Simulation summary

SrCaZr2O6 (space group I-42m)
functional: PBEsol
calculated smallest direct gap: 3.766 eV

2H β-GaSe, (0001)-plane biaxial strain: +2.4%
functional: GW (G₀W₀@PBE)
calculated smallest direct gap: 1.114 eV
observed: unstrained GaSe (P63/mmc): smallest direct gap 1.97 eV (powder, diffuse reflectance)

BAlN2 (space group P-4m2), -1% biaxial strain in the (001) plane
functional: PBEsol
calculated smallest direct gap: 3.001 eV

SrAl6ZrO12 (space group C2), -1% biaxial strain in the (100) plane
functional: PBE
calculated smallest direct gap: 3.439 eV

La2TaSbO8 (space group Cm), +1% biaxial strain in the (010) plane
functional: HSE06+D3(BJ)
calculated smallest direct gap: 5.138 eV

ZrTiO4 (space group P21/m)
functional: B3LYP
calculated smallest direct gap: 4.642 eV
observed: ZrTiO4 (alloy, Pbcn): band gap 3.65 eV (diffuse reflectance at room temperature)

Cd1 Se2 Zn1 (space group P-4m2)
functional: HSE06@PBE
calculated smallest direct gap: 1.649 eV
observed: Cd1 Se2 Zn1 (alloy, F-43m): band gap 2.1 eV (experimental value quoted from Adachi's 2009 compilation)

h-BN (space group P63/mmc)
functional: HSE06
calculated smallest direct gap: 4.864 eV
observed: BN (hexagonal layered, P63/mmc): smallest direct gap 6.36 eV (film, 300 K, photocurrent excitation spectroscopy)

Mg1 S1 (space group P63mc), +2% (0001) biaxial strain, out-of-plane dimension fixed
functional: B3LYP
calculated smallest direct gap: 4.715 eV

I4 Pb1 Zn1 (space group P3m1)
functional: PBE+D3(BJ)
calculated smallest direct gap: 2.014 eV

O3 Sc2 (space group Ia-3), cell parameters taken from Lu2O3
functional: PBE0
calculated smallest direct gap: 6.263 eV
observed: unstrained O3 Sc2 (Ia-3): band gap 5.7 eV

tetragonal PbTiO3 (space group P4mm), -2% biaxial strain in the (110) plane
functional: mBJ
calculated smallest direct gap: 2.871 eV